1. orthorhombic HfTi3Se8 (Cmmm): vdW-DF2 (remark: doubtful: it includes the strain energy of another functional's geometry) ΔH_f -0.60 eV/atom
2. TiTaN2 (P3m1): PET-MAD-S 1.6 (machine-learned potential) cell volume per atom 12.4 Å³/atom
3. monoclinic Co4GeSi3 (P21), +3.6% strain applied along the [010] axis: r2SCAN d_max from Co to its first coordination shell 2.448 Å, avg. transverse strain ε_T -1.209 %
4. orthorhombic TaVO5 (Pmn21), under biaxial strain of +3% in the (100) plane, other dimensions fixed: PBE E_strain 19.16 meV/atom, mean biaxial stress (tension positive) 6.872 GPa
5. orthorhombic antimony trisulfide (Pnma), +0.75% strain applied along the [010] axis: PBE+D3(BJ) cell volume per atom 23.5 Å³/atom [experiment: unstrained Sb2S3 (Pnma): volume 24.37 Å³/atom (diffraction)]
6. hexagonal InAlS3 (P63/mmc), -0.5% strain applied along the [11-20] axis: PBEsol E_strain 0.108 meV/atom, applied uniaxial stress (σ > 0 for tension) -0.314 GPa
7. tetragonal cesium sodium yttrium chloride (P4/mmm), under 8 GPa pressure: PBEsol cell volume per atom 24.6 Å³/atom [experiment: Cs2NaYCl6 (Fm-3m) at ambient pressure: volume 30.97 Å³/atom (diffraction)]
8. monoclinic HZO (P21), +1.6% biaxial strain parallel to (100): PBE d_max from Hf to its first coordination shell 2.322 Å, relative change in the (100) interplanar spacing -1.155 %
9. monoclinic MgH2TeO5 (C2/c): PBE electron band mass 0.52 m0
10. KTl2AsO4 (I-42m): LDA (remark: doubtful: the cell is unstable against strain in DFT) elastic stiffness constant C11 82.22 GPa, elastic stiffness constant C12 48.71 GPa, elastic stiffness constant C13 26.58 GPa, elastic stiffness constant C33 62.42 GPa, elastic stiffness constant C44 0.87 GPa
11. orthorhombic SiGe (I212121): GFN1-xTB (tight binding) θ_D^el 386.9 K
12. ZrTi3Si2Ge2 (Pm): PBE density of states within about 0.2 eV of the Fermi energy 0.440 states/eV per atom
13. tetragonal CsGeBrI2 (P4/mmm): r2SCAN compression modulus 22 GPa
14. triclinic NaH2As3O9 (P-1): r2SCAN ΔH_f -1.38 eV/atom
15. monoclinic ZrGe2SiO8 (C2): HSE06@PBE theoretical band-gap energy 6.29 eV
16. tetragonal Sr2NbSnO6 (P4/mmm): PW91 ΔH_f -2.59 eV/atom
17. orthorhombic GePbCSn (Pmm2): MACE-MPA-0 (machine-learned potential) (remark: doubtful: it relaxed to a cell whose proportions differ from the given one's by over 8%) cell volume per atom 23.6 Å³/atom
18. epsilon-iron monosilicide, +2% biaxial strain parallel to (111): PBEsol lattice parameter a 4.466 Å, ρ_calc 6.262 g cm⁻³, average nearest-neighbor distance 2.286 Å, shortest center-to-vertex distance in the Fe coordination polyhedron 2.253 Å, d_max from Fe to its first coordination shell 2.771 Å, relative change in the (111) interplanar spacing -1.085 % [experiment: unstrained FeSi (FeSi type (B20), P213): a = 4.476 Å; unstrained FeSi (cubic, P213): density 6.1 g/cm³ (298 K)]
19. Ca3MnPtO6 (R-3c): PBE+U cell volume per atom 12.7 Å³/atom
20. hexagonal V3AlC2 (P63/mmc): BLYP (remark: doubtful: it includes the strain energy of another functional's geometry) ΔH_f -0.57 eV/atom
21. orthorhombic tungsten dichloride dioxide (Pmc21), -3% strain applied along the [100] axis: PBEsol (remark: doubtful) electron band mass 0.67 m0
22. rhombohedral YVN2Br2 (R3m), under 0.5 GPa pressure: PET-OMAD-S+D3(BJ) (machine-learned potential) cell volume per atom 16.7 Å³/atom
23. cubic Cu2CoGa (Fm-3m): PBE density of states within about 0.2 eV of the Fermi energy 0.750 states/eV per atom, average v_F 3.828 10⁵ m/s, DOS spin polarization near E_F -36.29 %, max. atomic spin moment m_s 0.658 μ_B
24. orthorhombic Al4PAs3 (Pmm2), at the lattice parameters of Ga4PAs3: r2SCAN G_H 47.04 GPa, VRH Young's modulus 118.5 GPa, isotropic Poisson ratio (VRH) 0.259, speed of sound (longitudinal, polycrystalline) 6.510 km s⁻¹, transverse sound velocity v_t of the polycrystalline aggregate 3.712 km s⁻¹